Calculated properties

1. LiIrAl₂ (Fm-3m): BLYP volume per atom 14.5 Å^3/atom [lab value: volume 13.54 Å³/atom (diffraction)]
2. CdTe (cadmium(II) telluride) (P6₃/mmc): BLYP electronic density of states near the Fermi level (within about 0.2 eV) 0.221 states/eV per atom, avg. Fermi velocity vF 3.903 10⁵ m/s, energy relative to wurtzite 208.5 meV per atom
3. delta-AuSn (P63/mmc), at 6 GPa: MACE-MPA-0 (machine-learned potential) volume per atom 22.3 Å^3/atom [lab value: AuSn (P63/mmc) at ambient pressure: volume 22.35 Å³/atom (diffraction)]
4. NaPCO (R3m): PBEsol ΔHf -0.46 eV atom⁻¹
5. Al3N2As (I-4m2): PET-MAD-S 1.6 (machine-learned potential) volume per atom 13.7 Å^3/atom
6. TiSiC₂ (P-4m2), (110)-plane biaxial strain: -2.4%, cell clamped out of plane: PBE computed smallest valence-to-conduction band gap at the same k-point 0.490 eV
7. Ga₂YN₃ (I-4m2): PBEsol electron effective mass 0.18 m_0
8. Zn2STe (P-4m2), +3.6% biaxial strain in the (001) plane: PBEsol lattice parameter a 4.197 angstrom, unit-cell parameter c 5.436 angstrom, crystallographic density Dx 5.036 g/cc, average nearest-neighbour interatomic distance 2.455 angstrom, min. Te–1NN distance 2.604 angstrom, longest Te–neighbour distance in the first coordination sphere 2.604 angstrom